Computed values

Crystal; Symmetry; System; Theory; Calculated VBM–CBM gap [eV]; expt.
HfP2S6; Fdd2; -; HSE06 hybrid DFT; 3.34; -
Zr2As2Te; R-3m; -; r2SCAN+rVV10; 0.00; -
CrZrO4; I41md; -; HSE06 hybrid DFT; 1.44; -
NbBeB; P-6m2; -; HSE06 hybrid DFT; 0.00; -
CrWF7; P-1; -; r2SCAN+U+rVV10; 1.62; -
Ag2WO4 (silver(I) tungstate); Pnnm; -; HSE06 hybrid DFT; 3.33; Ag2WO4 (Fd-3m): band gap = 3.21 eV (powder, diffuse reflectance)
TaV4CoGa4; P4/m; -; r2SCAN meta-GGA; 0.00; -
BiTa7O19; P-6c2; -; r2SCANh; 4.32; -
CdMn3Ti2O8; Imm2; -; HSE06 hybrid DFT; 1.91; -
Gd2MoO5; P4_2/m; -; r2SCAN meta-GGA; 0.49; -
CsPO3 (cesium metaphosphate); Pnma; start: r²SCAN; GW (G0W0 from r2SCAN); 8.42; -
BiSc2AlTe5; P2_1/m; no spin; r2SCAN+rVV10; 0.00; -